Calculations on HfVO4 (C2/m) (+0.8% biaxial strain in the (001) plane) with DFT-HSE06 yield a lattice constant a of 12.75 Å, a lattice constant b of 3.884 Å, a lattice constant c of 6.592 Å, a density of 6.248 g/cm³, a mean distance to the nearest neighbour of 1.884 Å and a shortest distance from V to its first shell of neighbours of 1.662 Å. Calculations on chromium gallium carbide MAX phase (P6$_3$/mmc, No. 194) (uniaxially strained by +3% along [0001]) with DFT-r2SCAN yield a lattice constant a of 2.831 Å, a lattice constant c of 12.77 Å, a density of 6.958 g/cm³, a mean distance to the nearest neighbour of 2.138 Å, a shortest distance from Cr to its first shell of neighbours of 1.962 Å and a longest distance from Cr to its first shell of neighbours of 1.962 Å. In the lab, unstrained Cr2GaC (P63/mmc) shows a = 2.88, c = 12.61 Å and a density of 6.81 g/cm³ (theoretical density from lattice parameters). With DFT-r2SCAN, we obtain for Ti$_2$ZnN MAX phase ((0001) in-plane biaxial strain of -1%) a lattice constant a of 2.978 Å, a lattice constant c of 13.42 Å, a density of 5.641 g/cm³, a mean distance to the nearest neighbour of 2.249 Å, a shortest distance from N to its first shell of neighbours of 2.065 Å and a longest distance from N to its first shell of neighbours of 2.065 Å. With DFT-r2SCAN, we obtain for Ge$_2$Si$_2$C (Imm2, No. 44) ((100) in-plane biaxial strain of -2.4%) a lattice constant a of 3.657 Å, a lattice constant b of 3.547 Å, a lattice constant c of 25.30 Å, a density of 4.319 g/cm³, a mean distance to the nearest neighbour of 2.147 Å and a shortest distance from Si to its first shell of neighbours of 2.032 Å. With DFT-r2SCAN, we obtain for MoPd$_8$ (I4/mmm, No. 139) a lattice constant a of 8.263 Å, a lattice constant c of 3.919 Å, a density of 11.76 g/cm³, a mean distance to the nearest neighbour of 2.697 Å, a shortest distance from Mo to its first shell of neighbours of 2.711 Å and a longest distance from Mo to its first shell of neighbours of 2.726 Å. With DFT-r2SCAN, we obtain for Ag2Te2Se (C2/m) a lattice constant a of 7.270 Å, a lattice constant b of 4.152 Å, a lattice constant c of 9.076 Å, a density of 6.932 g/cm³, a mean distance to the nearest neighbour of 2.762 Å and a β of the conventional cell of 105.9 °. Calculations on hexagonal zinc metatitanate ((0001) in-plane biaxial strain of +3%) with DFT-HSE06 yield a lattice constant a of 5.225 Å, a lattice constant c of 13.62 Å, a density of 4.987 g/cm³, a mean distance to the nearest neighbour of 1.926 Å, a shortest distance from O to its first shell of neighbours of 1.892 Å and a longest distance from O to its first shell of neighbours of 2.292 Å. Experiment gives unstrained ZnTiO3 (R-3) a density of 5.16 g/cm³. Experiment gives unstrained ZnTiO3 (ilmenite, R-3) a = 5.079, c = 13.927 Å. Calculations on Fe$_3$N$_2$ (R$\bar{3}$c, No. 167) (parallel spin alignment) with DFT-PBEsol yield a lattice constant a of 4.698 Å, a lattice constant c of 13.18 Å, a density of 7.736 g/cm³ and a mean distance to the nearest neighbour of 1.851 Å. With DFT-r2SCAN, we obtain for Fe3CoNi12 (P4/mmm) a lattice constant a of 3.501 Å, a lattice constant c of 14.10 Å, a density of 8.942 g/cm³ and a mean distance to the nearest neighbour of 2.476 Å. With DFT-r2SCAN, we obtain for CdAl2O4 (P21/m) (-1% biaxial strain in the (001) plane) a lattice constant a of 5.512 Å, a lattice constant b of 3.677 Å, a lattice constant c of 7.107 Å, a density of 5.420 g/cm³, a mean distance to the nearest neighbour of 1.932 Å and a shortest distance from Cd to its first shell of neighbours of 2.292 Å. With DFT-r2SCAN, we obtain for Ta2Co2Al (P4/mbm) (+1.5% biaxial strain in the (001) plane) a lattice constant a of 6.925 Å, a lattice constant c of 3.008 Å, a density of 11.67 g/cm³, a mean distance to the nearest neighbour of 2.525 Å, a shortest distance from Co to its first shell of neighbours of 2.475 Å and a longest distance from Co to its first shell of neighbours of 2.724 Å. Calculations on Mn$_5$Ga$_2$Ge (I$\bar{4}$m2, No. 119) ((001) in-plane biaxial strain of -2%) with DFT-PBEsol (remark: not the ground state) yield a lattice constant a of 3.639 Å, a lattice constant c of 14.52 Å, a density of 8.405 g/cm³, a mean distance to the nearest neighbour of 2.554 Å, a shortest distance from Mn to its first shell of neighbours of 2.540 Å and a longest distance from Mn to its first shell of neighbours of 2.606 Å. Calculations on cobalt monoboride (I4$_1$/amd, No. 141) with DFT-r2SCAN yield a lattice constant a of 2.929 Å, a lattice constant c of 14.25 Å, a density of 7.578 g/cm³, a mean distance to the nearest neighbour of 1.920 Å, a shortest distance from B to its first shell of neighbours of 1.802 Å and a longest distance from B to its first shell of neighbours of 1.802 Å. Experiment gives CoB (orthorhombic, Pnma) a density of 7.25 g/cm³. With DFT-r2SCAN, we obtain for Sr$_3$NiSb$_2$O$_9$ (P$\bar{3}$m1, No. 164) a lattice constant a of 5.629 Å, a lattice constant c of 6.945 Å, a density of 6.178 g/cm³ and a mean distance to the nearest neighbour of 2.123 Å. Calculations on Ta2NbRu3 (P4/mmm) (at 20 GPa) with DFT-r2SCAN yield a lattice constant a of 2.994 Å, a lattice constant c of 9.935 Å, a density of 14.13 g/cm³, a mean distance to the nearest neighbour of 2.647 Å, a shortest distance from Ru to its first shell of neighbours of 2.606 Å and a longest distance from Ru to its first shell of neighbours of 3.171 Å. Calculations on stannite-type Cu$_2$CdSnTe$_4$ ((110) in-plane biaxial strain of +2.4%) with DFT-r2SCAN yield a lattice constant a of 6.276 Å, a lattice constant c of 12.67 Å, a density of 5.784 g/cm³, a mean distance to the nearest neighbour of 2.667 Å, a shortest distance from Te to its first shell of neighbours of 2.601 Å and a longest distance from Te to its first shell of neighbours of 2.880 Å. When unstrained Cu2CdSnTe4 (tetragonal, I-42m) is measured, a = 6.198, c = 12.256 Å and the density is 6.1318 g/cm³ (calculated from lattice parameters, X-ray diffraction). Calculations on Co9ZnGa2 (P4/mmm) with DFT-PBEsol yield a lattice constant a of 3.535 Å, a lattice constant c of 10.59 Å, a density of 9.227 g/cm³, a mean distance to the nearest neighbour of 2.493 Å, a shortest distance from Zn to its first shell of neighbours of 2.491 Å and a longest distance from Zn to its first shell of neighbours of 2.500 Å. Calculations on Bi2O2Te (I4/mmm) with DFT-r2SCAN yield a lattice constant a of 3.989 Å, a lattice constant c of 12.79 Å, a density of 9.426 g/cm³ and a mean distance to the nearest neighbour of 2.561 Å. In experiments on it, a = 3.98, c = 12.7 Å (tetragonal layered). With DFT-r2SCAN, we obtain for GaAl$_2$N$_3$ (Imm2, No. 44) a lattice constant a of 3.122 Å, a lattice constant b of 9.364 Å, a lattice constant c of 4.409 Å, a density of 4.270 g/cm³ and a mean distance to the nearest neighbour of 1.896 Å. With DFT-HSE06, we obtain for CdF2 (Pnma) (+1% biaxial strain in the (010) plane) a lattice constant a of 5.906 Å, a lattice constant b of 3.599 Å, a lattice constant c of 7.122 Å, a density of 6.599 g/cm³, a mean distance to the nearest neighbour of 2.312 Å and a shortest distance from F to its first shell of neighbours of 2.310 Å. In the lab, unstrained CdF2 (Fm-3m) shows a density of 6.33 g/cm³ (298 K). With DFT-HSE06, we obtain for double perovskite tricalcium tungstate ((100) in-plane biaxial strain of +1.5%) a lattice constant a of 5.520 Å, a lattice constant b of 5.906 Å, a lattice constant c of 9.879 Å, a density of 5.038 g/cm³, a mean distance to the nearest neighbour of 2.046 Å and a shortest distance from W to its first shell of neighbours of 1.913 Å. Experiment gives Ca3WO6 (P21/c) a = 5.546, b = 5.809 Å (powder X-ray diffraction, on the paper's own axes). Calculations on Zn4TeSSe2 (Cm) with DFT-r2SCAN yield a lattice constant a of 13.24 Å, a lattice constant b of 8.066 Å, a lattice constant c of 9.613 Å, a density of 5.162 g/cm³, a mean distance to the nearest neighbour of 2.415 Å and a β of the conventional cell of 133.5 °. With DFT-PBEsol, we obtain for H$_4$FeO$_2$Br$_2$ (C2/m, No. 12) (parallel spin alignment) a lattice constant a of 7.752 Å, a lattice constant b of 8.602 Å, a lattice constant c of 3.677 Å, a density of 3.459 g/cm³ and a mean distance to the nearest neighbour of 1.391 Å. Calculations on BaPdSn2 (Cmcm) with DFT-r2SCAN yield a lattice constant a of 4.463 Å, a lattice constant b of 12.88 Å, a lattice constant c of 7.744 Å, a density of 7.183 g/cm³, a mean distance to the nearest neighbour of 2.958 Å and a shortest distance from Pd to another atom of 2.777 Å.